Simulation summary

DFT (PBEsol) gives stannite Cu₂ZnSiTe₄ (-1.5% uniaxial strain parallel to [110]) a volume of 26 Å³ per atom. r2SCAN+SOC predicts that Ru₃In₂B₂ (space group Cmmm, no. 65) has a volume of 13 Å³ per atom. DFT (PBEsol) gives In₃AsSb₂ (space group P3̄m1, no. 164) (-0.8% uniaxial strain parallel to [0001]) a volume of 26 Å³ per atom. hybrid DFT (HSE06) gives CsCl-type YbIn a volume of 29 Å³ per atom. When it is measured, the volume is 28.05 Å³/atom (diffraction).